Formula, Symmetry, System, measured, Method, Remark, Result
Zn4InGaO7, P63/mmc, +2.4% biaxial strain in the (0001) plane, -, r2SCAN, -, electron effective mass 0.20 m_e
Sr, Im-3m, -, "Sr (α (A1), Fm-3m): Poisson's ratio = 0.28 (298 K)", r2SCAN, -, elastic constant C44 9.94 GPa; Poisson's ratio (Hill average) 0.359
CaSrSn₂O₆, "I4̄2m, tetragonal", -, -, PBE, -, volume 13.3 Å³/atom
Sn₃SiC₄, "P4̄3m, cubic", under biaxial strain of +1.2% in the (001) plane, -, optB86b-vdW, -, volume 14.8 Å³/atom
OsFe₃B₈, "Amm2, orthorhombic", -, -, SevenNet-l3i5 (machine-learned potential), -, bulk modulus 244 GPa
TaNiGa₂, "I4/mmm, tetragonal", -, -, PBEsol, -, density 10.85 g/cm³; mean distance to the nearest neighbour 2.688 Å; lattice constant a 3.801 Å; mean distance from the Ga site to its 12 nearest neighbours 2.739 Å
MnFeNi₆, "P4/mmm, tetragonal", under biaxial strain of +1.5% in the (100) plane, -, MACE-MPA-0 (machine-learned potential), -, volume 11.5 Å³/atom
BiSb₃S₂Te₄, "Cm, monoclinic", uniaxial [100] strain of +1.6%, -, PET-MAD-S 1.6+D3(BJ) (machine-learned potential), -, "energy relative to the unstrained cell 0.655 meV/atom; uniaxial stress, positive in tension 0.423 GPa"
GaAlSb2, P3m1, +1.5% uniaxial strain along [1-100], -, PBE, -, computed smallest direct gap 0.165 eV
MoWCr₂N₂, "P4mm, tetragonal", -, -, PET-OMat-S (machine-learned potential), -, lowest optical phonon at the zone centre (negative if imaginary) 120.3 cm⁻¹
scheelite-type SrMoO4, I41/a, -, -, vdW-DF2, -, computed smallest direct gap 3.557 eV
SrCa₆Si, "P4/mmm, tetragonal", -, -, PBEsol, -, density 2.133 g/cm³; mean distance to the nearest neighbour 3.452 Å; lattice constant a 5.142 Å; lattice constant c 10.49 Å; mean distance from the Si site to its 12 nearest neighbours 3.472 Å
Ti4NbN5, C2/m, +2% uniaxial strain along [100], -, PBE, -, longest distance from Nb to its first shell of neighbours 2.202 Å; mean transverse strain -0.554 %
CoNi3Si8, Pmmm, -1% biaxial strain in the (001) plane, -, PBE, -, longest distance from Si to its first shell of neighbours 2.361 Å; strain normal to the (001) plane 0.805 %
ScGaGeO, R-3m, -, -, PBEsol, -, formation energy -1.30 eV/atom
Bi₂OSCl₂, "P4̄m2, tetragonal", -, -, PBEsol, -, volume 21.4 Å³/atom
Ge₂Bi₂Se₂Te₃, "Cm, monoclinic", -, -, PET-OMat-S (machine-learned potential), -, formation energy -0.17 eV/atom
InGa₄AlAs₆, "P3m1, trigonal", -, -, MACE-MPA-0 (machine-learned potential), -, lowest optical phonon at the zone centre (negative if imaginary) 31.52 cm⁻¹
Cu₅AuSn₂, "Amm2, orthorhombic", "+1% (010) biaxial strain, out-of-plane dimension fixed", -, PBEsol, -, mean distance to the nearest neighbour 2.643 Å; shortest distance from Cu to its first shell of neighbours 2.575 Å; longest distance from Cu to its first shell of neighbours 3.118 Å
Sc₅Al₂N₇, "R3̄m, rhombohedral", -, -, PBE, -, formation energy -1.66 eV/atom
La₂FeCoSi₂, "P4̄m2, tetragonal", under biaxial strain of -2.25% in the (001) plane, -, PBEsol, -, "energy relative to the unstrained cell 12.12 meV/atom; mean in-plane stress, positive in tension -4.413 GPa"
2H delafossite CuInO₂, -, under biaxial strain of -1% in the (0001) plane, -, PET-OMAD-S (machine-learned potential), -, lowest optical phonon at the zone centre (negative if imaginary) 31.67 cm⁻¹
Nb₄S₇Se, "Cm, monoclinic", -, -, PBE, doubtful, density of states within about 0.4 eV of the Fermi level 0.669 states/eV per atom
CsKMgSe₂, "P4̄m2, tetragonal", -, -, LDA, -, formation energy -0.89 eV/atom
VTaCN, "P3m1, trigonal", -, -, SevenNet-0 (machine-learned potential), -, lowest optical phonon at the zone centre (negative if imaginary) 58.22 cm⁻¹
In₃AlP₄, "P4̄3m, cubic", under biaxial strain of -2.4% in the (001) plane, -, r2SCAN, -, electron effective mass 0.18 m_e
BiAsTe, "P3m1, trigonal", -, -, vdW-DF-cx, -, formation energy -0.05 eV/atom
Sr₂TiNbO₆, "P4/mmm, tetragonal", under biaxial strain of +0.5% in the (001) plane, -, SevenNet-0 (machine-learned potential), -, volume 13.1 Å³/atom
fcc Cu, -, -, volume = 11.81 Å³/atom (diffraction), GFN1-xTB (tight binding), -, volume 14.0 Å³/atom
Hf₂ZrTiO₈, "P4̄m2, tetragonal", -, -, PBEsol, -, computed smallest direct gap 2.320 eV
GeSnBr2I2, R3m, -, -, LDA, -, computed smallest direct gap 1.598 eV
La₂GaAlO₆, "R3̄, rhombohedral", -, -, PBE, doubtful, hole mass (harmonic mean over directions) 1.662 m_e